Simulation summary

[HSE] WP2 (space group Cmc21), +2.25% shear strain between [010] and [100]: calculated band gap = 0.0 eV; vs experiment: unstrained WP2 (Cmc21): band gap = 0 eV (a metal, no gap)
[HSE12] Ni2PdSn4 (space group R-3m, no. 166), at 16 GPa: calculated band gap = 0.0 eV
[r²SCAN] BaCa3Zn2 (space group P4mm): elastic constant C44 = 12.63 GPa, Poisson's ratio (Hill average) = 0.233, longitudinal speed of sound in a polycrystal = 3.602 km/s, transverse speed of sound in a polycrystal = 2.125 km/s, elastic Debye temperature = 218.5 K
[r²SCAN] AlBa2SiZn2 (space group P-6m2, no. 187), using the Ba2Zn2SiSn cell parameters: phonon-limited resistivity at 300 K = 66 μΩ cm
[GGA-PBEsol] GePt2SiTi2 (space group R3m, no. 160), -1% (0001) biaxial strain (remark: doubtful): mean electronic relative permittivity = 18.43, long-wavelength refractive index (mean over directions) = 4.293
[r²SCAN] B4Ca2Cu2Rh3 (space group Fmmm, no. 69): energy of formation = -0.3 eV/atom
[r²SCAN] CuFr2Li2Po4Zn (space group C222, no. 21): energy of formation = -0.7 eV/atom
[MACE-MPA-0 (machine-learned potential)] AgCuRuTa (space group Pmmm, no. 47): energy of formation = 0.1 eV/atom